Sr2SnO4 [Cmce] (at 2.5 GPa) was studied in r2SCANh+SOC, where its calculated min. direct gap equals 4.858 eV. When Sr2SnO4 (Cmce) at ambient pressure is measured, the optical gap is 4.6 eV (roughly, at an unstated temperature, by optical absorption).
cesium phosphide (CsP3) [I4/mcm, No. 140] was studied in DFT-PBEsol (remark: doubtful), where its static dielectric constant κ equals 7.5.
Within DFT (LDA), strontium tin iodide (Sr2SnI6) [C2/m, No. 12] (remark: without LO-TO splitting) is found to have a highest phonon wavenumber at q = 0 (without LO–TO splitting) of 153 cm^-1.
Within DFT-PBEsol, HgBe3S2Te2 [R3m, No. 160] (remark: without LO-TO splitting) is found to have a highest phonon wavenumber at q = 0 (without LO–TO splitting) of 685 cm^-1.
In5Al2P4As3 [R3m, No. 160] was studied in hybrid DFT (HSE06), where its calculated band-gap energy equals 1.29 eV.
Within vdW-DF3-opt1, ordered In0.25Ga0.75Sb [P3m1, No. 156] is found to have a volume per atom of 30.2 Å³ per atom.
Within MACE-MPA-0 (machine-learned potential), LaY2NO2 [P-3m1] is found to have a formation enthalpy of -2.60 eV/atom.
Within DFT (r2SCAN), Sc2Zr2FeRuCo2 [I4mm] (-1.2% biaxial strain in the (001) plane) is found to have a lowest optical phonon frequency at Γ (imaginary shown as negative) of 128.0 cm^-1.
potassium silver antimonide (K3Ag3Sb2) [R-3m, No. 166] was studied in WC (remark: doubtful: it includes the strain energy of another functional's geometry), where its formation enthalpy equals -0.31 eV/atom.
Within DFT (r2SCAN), ordered CaCuSb0.25As0.75 [I4mm, No. 107] (at a pressure of 20 GPa) is found to have a density of electronic states g(E) within roughly 0.4 eV on either side of the Fermi level of 0.106 states/eV per atom.
Within hybrid DFT (HSE06), BeZn4S4Te [R3m, No. 160] is found to have a calculated min. direct gap of 1.156 eV.
Within optB88-vdW, the V-Ir compound VIr3 [Pm-3m, No. 221] (remark: without LO-TO splitting) is found to have a highest phonon wavenumber at q = 0 (without LO–TO splitting) of 176 cm^-1.